Calculated properties

crystal  symmetry  method  V/N [A^3/atom]  lab value
Sn3Te4  R-3m  optB86b-vdW  32.0  -
Cu₄Te₄Zr  I4̄2m  DFT-r2SCAN  24.8  -
Er₃GaS₆  Cmc2₁  r2SCAN+rVV10  21.9  volume = 21.75 Å³/atom (diffraction)
manganese aluminum oxide spinel  -  DFT-r2SCAN  9.8  -
Y4AgIn3  Im-3m  DFT-r2SCAN  26.0  -
Ga₂InTe₃  C2/m  r2SCAN+rVV10  32.2  -
AsGd₄Se₃  I4/mmm  DFT-r2SCAN  24.9  -
LuO(OH) (lutetium oxyhydroxide)  P2₁/m  DFT-HSE06  10.5  -
Ge₂MnSe₄  Pnma  DFT-r2SCAN  25.5  -
HgK₂O₂  I4/mmm  DFT-HSE06  21.8  volume = 21.47 Å³/atom (diffraction)
TiS₂ (titanium(IV) sulfide)  R3̄m  rev-vdW-DF2  20.7  TiS2 (C2/m): volume = 39.12 Å³/atom (diffraction)
AsLa₅S₄  I4/mmm  DFT-r2SCAN  26.4  -